Simulation summary

1. AlGa$_{15}$Ag$_{16}$Se$_{24}$S$_{8}$ (110) (P1): r²SCAN E$_{surf}$ 0.41 J/m²
2. tetradymite (Bi$_{2}$Te$_{2}$S) (R$\bar{3}$m): HSE06 calculated min. direct gap 0.84 eV [observed: band gap 0.22 eV (polycrystal, from the Seebeck coefficient against temperature)]
3. Bi2SbTe (R-3m): r²SCAN G-modulus 12 GPa, elastic modulus (E) 33 GPa
4. Ca$_{3}$GeN$_{3}$ (R$\bar{3}$): r2SCAN, without spin-orbit coupling, over all directions CBM effective mass 0.86 m₀